Simulation summary

AuCu2 (Fd-3m), in the unit cell of MgCu2 by DFT-PBEsol (remark: without LO-TO splitting) -> highest optical phonon frequency at Γ 311 cm-1
hcp aluminium, -0.5% isotropic strain within the (0001) plane by rVV10 (remark: without LO-TO splitting) -> highest optical phonon frequency at Γ 305 cm-1
YAg2P2 (I4/mmm) by DFT (r2SCAN) (remark: without LO-TO splitting) -> highest optical phonon frequency at Γ 282 cm-1
Ir2P (Fm-3m) by MACE-MPA-0 (machine-learned potential) (remark: without LO-TO splitting) -> highest optical phonon frequency at Γ 299 cm-1
Hf2N2ClBr (Pmm2) by PBE+D3(BJ) (remark: without LO-TO splitting) -> highest optical phonon frequency at Γ 680 cm-1
lead scandium tantalum oxide (P4/mmm) by MACE-MPA-0 (machine-learned potential) (remark: without LO-TO splitting) -> highest optical phonon frequency at Γ 734 cm-1; vs experimental value: Pb2ScTaO6 (Fm-3m): highest zone-centre phonon = 830 cm⁻¹ (Raman scattering)
TiPtP2Cl2 (P2/m) by MACE-MPA-0 (machine-learned potential) (remark: without LO-TO splitting) -> highest optical phonon frequency at Γ 331 cm-1
InGa2PAs2 (P3m1), uniaxial strain ∥ [11-20]: +3% by PET-OMat-S (machine-learned potential) (remark: without LO-TO splitting) -> highest optical phonon frequency at Γ 310 cm-1
AgCrTe2 (R3m), +2% isotropic strain within the (0001) plane by DFT-PBE (remark: without LO-TO splitting) -> highest optical phonon frequency at Γ 209 cm-1
cadmium metaarsenate (P-31m), +1.5% biaxial strain in (0001), no Poisson relaxation by DFT-PBEsol (remark: without LO-TO splitting) -> highest optical phonon frequency at Γ 704 cm-1
InGaSSe (P-6m2), at 4 GPa by MACE-MPA-0+D3(BJ) (machine-learned potential) (remark: without LO-TO splitting) -> highest optical phonon frequency at Γ 327 cm-1
wurtzite indium(III) arsenide by DFT (LDA) (remark: without LO-TO splitting) -> highest optical phonon frequency at Γ 216 cm-1; vs experimental value: InAs (P63mc): highest zone-centre phonon = 217.2 cm⁻¹ (nanostructure, 78 K, Raman scattering)